## bcc scandium
r2SCAN meta-GGA results
elastic constant C44: 25.99 GPa
Poisson's ratio (Hill average): 0.377
expt.: Sc (P63/mmc): Poisson's ratio = 0.269

## Ca2AlTaO6 in P4/mmm, tetragonal
SevenNet-l3i5+D3(BJ) (machine-learned potential) results
elastic constant C44: 85.49 GPa
Poisson's ratio (Hill average): 0.263
longitudinal speed of sound in a polycrystal: 7.615 km/s
transverse speed of sound in a polycrystal: 4.316 km/s
elastic Debye temperature: 630.2 K

## indium monosulfide in P63/mmc, hexagonal
SevenNet-0+D3(BJ) (machine-learned potential) results
elastic constant C44: 8.28 GPa
Poisson's ratio (Hill average): 0.314

## Pt2Co3Ni3 in P4mm, tetragonal
EAM (force field) results
elastic constant C44: 93.92 GPa
Poisson's ratio (Hill average): 0.362
longitudinal speed of sound in a polycrystal: 4.613 km/s
transverse speed of sound in a polycrystal: 2.144 km/s
elastic Debye temperature: 317.1 K

## HfSnSSe3 in P3m1, trigonal
DFT-LDA results
elastic constant C44: 15.14 GPa
Poisson's ratio (Hill average): 0.251

## B2 rhodium aluminide in Pm-3m, cubic
DFT-LDA results
elastic constant C44: 123.2 GPa
Poisson's ratio (Hill average): 0.301
longitudinal speed of sound in a polycrystal: 6.587 km/s
transverse speed of sound in a polycrystal: 3.513 km/s
elastic Debye temperature: 498.5 K

## trigonal tellurium
DFT (PBEsol) results
remark: doubtful
elastic constant C44: 46.76 GPa
Poisson's ratio (Hill average): 0.232
longitudinal speed of sound in a polycrystal: 3.214 km/s
transverse speed of sound in a polycrystal: 1.898 km/s
elastic Debye temperature: 197.7 K
expt.: C44 = 32.7 GPa (trigonal, single crystal, 298 K), Poisson's ratio = 0.33 (hexagonal), longitudinal speed of sound = 2.61 km/s, transverse speed of sound = 1.41 km/s (polycrystal, 98% dense, ultrasonic pulse-echo), Debye temperature = 152 K (calorimetric, limit T to 0 K)

## ordered Mg0.5Zn0.5SnO3 in R3, rhombohedral
rigid-ion Morse (force field) results
elastic constant C44: 47.22 GPa
Poisson's ratio (Hill average): 0.312
longitudinal speed of sound in a polycrystal: 6.159 km/s
transverse speed of sound in a polycrystal: 3.222 km/s
elastic Debye temperature: 477.7 K